Calculated properties

Crystal  Symmetry  Case  Theory  Remark  Ionization energy [eV]  measured
KSrCO3F  P-6m2  (11-20) surface, 13.1 Å film  GGA-PBE  -  5.40  -
In2AlAs2Sb  P3m1  (11-20) surface, 8.7 Å film  GGA-PBEsol  -  4.94  -
SnGeSe₂  P2₁/m, monoclinic  sheet, 3 layers  DFT-LDA  doubtful  4.53  -
griceite (LiF)  -  (110)-oriented surface, 4.3 Å film  GGA-PBE  -  6.82  LiF (Fm-3m): ionisation energy = 12.3 eV (approximate; called work function, vacuum level to valence band top)
InSbSeTe₂  R3m, rhombohedral  sheet, 1 layer  revPBE+D3  doubtful  5.23  -
Li2CN2  I4/mmm  (100) surface, 7.4 Å film  PBE0@PBE  -  6.16  -
GeS (11-20)  R3m, rhombohedral  11.3 Å film  HSEsol  -  5.12  GeS (orthorhombic (GeS-type, Pnma)): ionisation energy = 5.7 eV (photoemission)
ZrSnS₄  P2/m, monoclinic  sheet, 4 layers  HSE03  -  6.90  -